Fe₄NiPd₂Rh (P4/mmm) | AM05 | net magnetic moment μ 1.61 μB/atom
Pt₂S₂Se₄V (P3m1), spin-polarized, FM | rev-vdW-DF2 | net magnetic moment μ 0.13 μB/atom
Br₃ClV (Pmn2₁), under 2 GPa | HSE06+D3(BJ) | net magnetic moment μ 0.20 μB/atom
Br₃RbV (P6₃/mmc), uniaxial strain ∥ [11̄00]: -0.75% | DFT-LDA | net magnetic moment μ 0.60 μB/atom
AgCo (P3m1) | GGA-PBEsol | net magnetic moment μ 0.83 μB/atom
Cu₂Mn₂N (P4/mmm) | r²SCAN | net magnetic moment μ 1.45 μB/atom
CrMoN2 (P4/mmm) | DFT-LDA | net magnetic moment μ 0.48 μB/atom
AlNi₄W (F4̄3m) | GGA-PBEsol (remark: doubtful) | net magnetic moment μ 0.09 μB/atom
Au₆Fe₂Ni (C2/m) | WC | net magnetic moment μ 0.76 μB/atom
Co₃IrNi (Imm2) | HSE | net magnetic moment μ 0.00 μB/atom
MnTe₃ (P2₁/m) | HSE | net magnetic moment μ 0.68 μB/atom
Co₃Fe₂MnNi₂ (P4̄m2), cell parameters taken from MnCo₃Pt₂Ni₂ | vdW-DF-cx | net magnetic moment μ 1.85 μB/atom
Mn2Cu9Sb (P4/mmm), at 4.5 GPa | DFT-LDA | net magnetic moment μ 0.65 μB/atom
GaVZn (P6₃/mmc) | GGA-PBEsol | net magnetic moment μ 0.34 μB/atom
LiCu2F6 (P321) | GGA-PBEsol | net magnetic moment μ 0.11 μB/atom
BaLaMg₂Mn (P4/mmm) | GGA-PBEsol (remark: doubtful) | net magnetic moment μ 0.29 μB/atom
NiAlF6 (R-3) | r²SCAN | net magnetic moment μ 0.38 μB/atom
Te₄Ti₃ (R3̄m), cell parameters taken from Sn₃Te₄ | HSE | net magnetic moment μ 0.57 μB/atom
Co₄Fe₃Ni (P4̄m2), under 12 GPa | GGA-PBEsol | net magnetic moment μ 1.73 μB/atom
CrPt₃ (I4/mmm), udud magnetic order | TM | net magnetic moment μ 0.00 μB/atom [expt.: Cr0.25Pt0.75 (Pm-3m): saturation moment per atom 0.63 μB (spontaneous magnetization)]
NpIr2Si2 (P4/nmm) | r²SCAN+SOC (remark: not the ground state) | net magnetic moment μ 0.67 μB/atom
Au₆CrIn (P4/mmm), magnetic moments reversed on every other (100) plane | r²SCAN | net magnetic moment μ 0.00 μB/atom
B₂Fe₃In₂ (Cmmm) | r²SCAN | net magnetic moment μ 0.77 μB/atom
Mn3Co2PtCu2 (Fmm2) | HSE | net magnetic moment μ 0.00 μB/atom